DFT results

At the PBEsol level, tetragonal strontium platinum silicide (Sr2Pt4Si3) (space group I-4m2) ((100)-plane biaxial strain: -3%) shows an atomic volume of 18.6 A^3/atom.

At the HSE06 level, MgCdCu3Ga (space group P63mc) shows an atomic volume of 15.1 A^3/atom.

At the r2SCAN-L level, cubic calcium tin fluoride (CaSnF6) (space group Fm-3m) shows an atomic volume of 18.7 A^3/atom.

According to PET-MAD-S 1.6 (machine-learned potential), triclinic magnesium gold fluoride (MgAuF5) (space group P-1) has an atomic volume of 13.6 A^3/atom.

According to r2SCAN, trigonal Zr6Ge2N (space group P-31m) ((11-20)-plane biaxial strain: +2%) has an atomic volume of 20.9 A^3/atom.

At the r2SCAN level, cubic Cs2KRuC6N6 (space group Fm-3m) shows an atomic volume of 25.7 A^3/atom.

At the rVV10 level, tetragonal copper(I) telluride (space group P4/nmm) shows an atomic volume of 18.1 A^3/atom.

According to PBEsol, trigonal Ga2B2As3Sb (space group P3m1) has an atomic volume of 19.0 A^3/atom.

At the PBEsol level, Ca3Ni8Ga (space group R3m) (at 5 GPa) shows an atomic volume of 13.4 A^3/atom.

At the r2SCAN level, tetragonal barium scandium nitride (Ba2ScN4) (space group I4/mmm) shows an atomic volume of 18.0 A^3/atom.

According to r2SCAN, tetragonal ruthenium tungsten oxide (RuWO4) (space group I41md) has an atomic volume of 11.0 A^3/atom.

According to PET-OMat-S (machine-learned potential), cubic iron titanium sulfide (FeTi2S4) (space group F-43m) ((111)-plane biaxial strain: -1.5%) has an atomic volume of 17.6 A^3/atom.

According to HSE12s+SOC, tetragonal PtPd2Au intermetallic (space group P4/mmm) has an atomic volume of 15.5 A^3/atom.

At the r2SCAN+SOC level, trigonal NbWMn4 intermetallic (space group P-3m1) shows an atomic volume of 12.5 A^3/atom.

According to PET-OMat-S (machine-learned potential), monoclinic Li4Ba2SrCaP4 (space group C2/m) has an atomic volume of 23.2 A^3/atom.

At the r2SCAN level, tetragonal MgAg5Zn2 intermetallic (space group I4/mmm) shows an atomic volume of 16.6 A^3/atom.

According to r2SCAN, TaNb2Ni2Al7 (space group Cm) (-1% biaxial strain in the (100) plane) has an atomic volume of 14.8 A^3/atom.

According to r2SCAN, Ir4CoAl5 (space group P4/mmm) (-1.2% biaxial strain in the (001) plane) has an atomic volume of 12.9 A^3/atom.

At the SevenNet-0 (machine-learned potential) level, tetragonal VPd2Au intermetallic (space group P4/mmm) shows an atomic volume of 15.4 A^3/atom.

According to PBEsol, orthorhombic lead iodide (space group Pnma) has an atomic volume of 43.4 A^3/atom. When PbI2 (R-3m) is measured, the volume is 41.84 Å³/atom (diffraction).

According to PBEsol, tetragonal yttrium gallium titanium nitride (Y2Ga2Ti2N) (space group I4/mmm) has an atomic volume of 21.3 A^3/atom.

According to PBEsol, TiRu2Ni (space group I-4m2) has an atomic volume of 13.0 A^3/atom.

According to SevenNet-l3i5 (machine-learned potential), Cu5Au5Sn2 (space group P2) (at 5 GPa) has an atomic volume of 15.8 A^3/atom.

According to r2SCAN, hexagonal yttrium ruthenium tin germanide (Y3RuSn3Ge2) (space group P-62m) (uniaxial strain ε = +1.5% along [1-100]) has an atomic volume of 22.4 A^3/atom.

At the PBEsol level, Hf3AuN (space group Pm-3m) (+1% biaxial strain in the (110) plane) shows an atomic volume of 16.7 A^3/atom.

According to r2SCAN+D3(BJ), In5SbTe9 (space group P31m) has an atomic volume of 32.1 A^3/atom.

According to optB88-vdW, hexagonal hafnium nickel gallium nitride (Hf4NiGaN2) (space group P-6m2) has an atomic volume of 14.9 A^3/atom.

According to r2SCAN, tetragonal NaBSe2 (space group I-42d) has an atomic volume of 19.7 A^3/atom.

At the r2SCAN level, Al3GaSe6 (space group Cm) shows an atomic volume of 27.9 A^3/atom.

At the PET-MAD-S 1.6 (machine-learned potential) level, orthorhombic Zn4SeTe3 (space group Cmmm) shows an atomic volume of 22.3 A^3/atom.

At the Stillinger-Weber (force field) level, rhombohedral Hg2Zn2S3Te (space group R3m) shows an atomic volume of 24.0 A^3/atom.

According to PBEsol, monoclinic HfSi3S8 (space group C2/m) has an atomic volume of 17.8 A^3/atom.